Q: What does r²SCAN give for ordered Mg3Sb1.5As0.5 (R-3m, #166)?
A: The volume per atom is 27 Å³/atom.

Task: estimate the PBEsol result for CoNi3Si8 (Cmmm) (+0.8% uniaxial strain along [010]).
Answer: volume per atom 13 Å³/atom

Task: estimate the PBEsol+U result for Be3CoO4 (I-42m, #121).
Answer: volume per atom 8 Å³/atom

Task: estimate the CHGNet 0.3.0 (machine-learned potential) result for AlCu (Pm-3m, #221).
Answer: volume per atom 13 Å³/atom
In experiments on AlCu (C2/m), the volume is 14.03 Å³/atom (diffraction).

Q: What does SevenNet-0 (machine-learned potential) give for Mn4Ni3Pd (Im-3m, #229) ((111) biaxial strain, ε = +1%)?
A: The volume per atom is 14 Å³/atom.

Q: What does GFN1-xTB (tight binding) give for In2Ga2AlAs5 (R3m)?
A: The volume per atom is 24 Å³/atom.

Q: What does rev-vdW-DF2 give for β-SnS?
A: The volume per atom is 24 Å³/atom.
In the lab, SnS (Pnma) shows a volume of 24.19 Å³/atom (diffraction).

Q: What does PET-MAD-S 1.6 (machine-learned potential) give for ordered In0.125Ga0.5Al0.375Sb (R3m, #160) ((10-10) biaxial strain, ε = +1.2%)?
A: The volume per atom is 30 Å³/atom.

Task: estimate the r²SCAN result for Zn3SeTe2 (P3m1, #156) ((0001) biaxial strain, ε = +2%).
Answer: volume per atom 27 Å³/atom

Q: What does SevenNet-0 (machine-learned potential) give for Na4IrO4 (I4/m)?
A: The volume per atom is 14 Å³/atom.

Q: What does PET-MAD-S 1.6 (machine-learned potential) give for Ca2FeMoO6 (P2_1/c, #14)?
A: The volume per atom is 11 Å³/atom.
Experiment gives it a volume of 11.52 Å³/atom (diffraction).

Task: estimate the PBEsol result for PbHgTe2 (R-3m, #166) (external pressure of 2 GPa).
Answer: volume per atom 29 Å³/atom